ordered Zr₀.₅Ti₀.₅AsSe (C2/m); MS-B86bl (remark: doubtful: it includes the strain energy of another functional's geometry); enthalpy of formation: -1.0 eV/atom
In2S2Se (R-3m); r2SCAN+D3(BJ); directional harmonic mean hole mass ⟨1/m_h*⟩⁻¹: 0.723 m0; polycrystalline shear modulus in the Voigt-Reuss-Hill approximation: 23.38 GPa; Young's modulus (Voigt–Reuss–Hill average): 58.75 GPa; stiffness matrix element C11: 120.5 GPa; stiffness matrix element C12: 43.05 GPa
C₄HN₅ (P2₁/c); optPBE-vdW; computed band gap: 4.0 eV
C₅H₉NO₆S (P1̄); r2SCAN+D3(BJ); atomic volume: 9 Å³/atom [observed: volume 10.08 Å³/atom (295 K, diffraction)]
LuNiPb intermetallic (P6₃mc), at p = 8 GPa; r2SCAN meta-GGA; electronic DOS in a window of about ±0.2 eV centered on the Fermi energy: 0.601 states/eV per atom
SnPb₃SeTe₃ (R3m); mTASK; computed band gap: 1.2 eV
ordered AlAs₀.₅Sb₀.₅ (R3m); LAK; computed E_g (direct): 1.302 eV
Sm₂FeGe₄ (samarium iron germanide) (Amm2); HSE06 hybrid DFT; computed band gap: 0.0 eV